Simulation summary

[GW (G0W0@PBE)] HfPtS4 in P2/m, -3% uniaxial strain along [001]: calculated band gap = 1.36 eV
[RPBE] CoMo in P4/mmm, #123: calculated band gap = 0.00 eV
[HSE06@PBE] Ga5P2As2Sb in Cm, +1% biaxial strain in the (001) plane: calculated band gap = 1.24 eV
[DFT (PBE)] HfTiSe4, sheet, +2% uniaxial strain along a shortest lattice vector: calculated band gap = 0.00 eV
[hybrid DFT (HSE06)] ZrHfTe2Se2, isolated sheet, strained +1.6% along both in-plane axes: calculated band gap = 0.42 eV
[GFN1-xTB (tight binding)] WS2 in P63/mmc, +3% uniaxial strain along [11-20]: calculated band gap = 1.58 eV [measured: unstrained WS2 (P63/mmc): band gap = 1.35 eV (indirect, bulk)]
[DFT (r2SCAN)] 8H-SiC, initial space group P63mc, form 1: calculated band gap = 2.16 eV [measured: band gap = 2.86 eV (8H, indirect, exciton gap)]
[DFT-LDA] IF3 in Cmc2_1, #36: calculated band gap = 1.63 eV
[hybrid DFT (HSE06)] Sn2ZrTiO6 in R3m: calculated band gap = 3.11 eV
[HSEsol] NbVO4 in I-4m2, #119, treated as non-magnetic: calculated band gap = 0.00 eV
[HSE03] chalcopyrite ZnGeAs2 in I-42d, #122: calculated band gap = 0.88 eV [measured: band gap = 1.15 eV]
[PBE+D3(BJ)] TiZrS4 in P-3m1, +1.2% biaxial strain in the (0001) plane (remark: doubtful: the gap is so narrow that the bands may be crossed or inverted): calculated band gap = 0.05 eV